Computed values

LDA run on Ir2Sc4Si, (0001)-oriented slab, about 15 Å thick (on the ordered crystal's own axes), with Ti for the outermost Sc finished: net moment = 0.00 μB/atom
PBEsol run on (11-20) NiPt3Co3 surface [R3m], 5.3 Å film finished: net moment = 1.06 μB/atom
PBEsol run on In2CoTe4 [C2] finished: net moment = 0.37 μB/atom
BEEF-vdW run on (110) CuNi4 surface [I4/m], 11.7 Å film finished: net moment = 0.45 μB/atom
LDA run on La3Fe2B2N3 [I4/mmm], (100) surface, 5.5 Å film finished: net moment = 0.43 μB/atom
PBEsol run on Rh2Co5 [R-3m], (11-20) surface, 5.1 Å film finished: net moment = 1.56 μB/atom
r²SCAN run on Fe2Pt5Ni3 [P4/mmm], (110) surface, 7.6 Å film finished: net moment = 1.14 μB/atom
PBEsol run on (100) PtFe8 surface [I4/mmm], 8.6 Å film finished: net moment = 2.39 μB/atom
SOGGA run on Fe2USi2 [I4/mmm] finished: net moment = 0.05 μB/atom
PBEsol run on (001) Co8Mn surface [I4/mmm], 5.2 Å film finished: net moment = 1.96 μB/atom
HSE06 run on (111) Rh6Fe2B surface [Fm-3m], 4.5 Å film finished: net moment = 1.31 μB/atom
MVS run on Co2Si [Pnma] finished: net moment = 0.56 μB/atom
LDA run on MnAsS4 [C2/m], 2D form, 2 layers finished: net moment = 0.33 μB/atom
PBEsol run on (010) Mo3Tb2Si4 surface [P2_1/c], 10.2 Å film finished: net moment = 1.33 μB/atom
HSE06 run on (100) VCs2F4 surface [I4/mmm], 10.6 Å film (remark: not the ground state) finished: net moment = 0.43 μB/atom
HSE06 run on (100) RhMnSrGe2 surface [I-4m2], 4.1 Å film finished: net moment = 0.85 μB/atom
PBEsol run on Al5AgCo [Cm] finished: net moment = 0.08 μB/atom
vdW-DF run on (10-11) Al4Co2Rh surface [R-3m], 10.4 Å film finished: net moment = 0.09 μB/atom
HISS run on NaCoF3 [Pnma], (001) surface, 10.7 Å film (remark: not the ground state) finished: net moment = 0.60 μB/atom
r²SCAN run on (110) Cu4AgCo surface [P4mm], 7.3 Å film finished: net moment = 0.30 μB/atom
HSEsol run on MnInF3 [Ama2] (remark: not the ground state) finished: net moment = 1.00 μB/atom
SOGGA run on La2CoMnO6 [P21/c] finished: net moment = 0.60 μB/atom; vs experimental value: saturation moment per atom = 0.568 μB (powder, 5 K, vibrating-sample magnetometry at 5 T)
PBEsol run on (010) Ni5Fe surface [Cmmm], 15.6 Å film finished: net moment = 0.99 μB/atom
LDA run on Rh4Cr3Mo [I4/mmm] (remark: not the ground state) finished: net moment = 0.05 μB/atom
HISS run on (001) lacunar spinel V4GeSe8 surface [F-43m], 15.1 Å film finished: net moment = 0.58 μB/atom
PBEsol run on GdLuO3 [Pnma] finished: net moment = 1.40 μB/atom
HISS run on (100) Co2Fe8Si surface [C2/m], 6.9 Å film finished: net moment = 2.48 μB/atom
PBEsol run on NpB12 [Fm-3m], (001) surface, 7.4 Å film (remark: doubtful) finished: net moment = 0.23 μB/atom
PBEsol+SOC run on TaRu2Fe [Fm-3m] finished: net moment = 1.14 μB/atom
PBEsol+SOC run on Mn2BaGe2 [I4/mmm] finished: net moment = 0.85 μB/atom
mBEEF run on FeMgO2 [P4/mmm] finished: net moment = 1.00 μB/atom
r²SCAN run on (11-20) Ni3Fe4 surface [R3m], 6.2 Å film finished: net moment = 1.99 μB/atom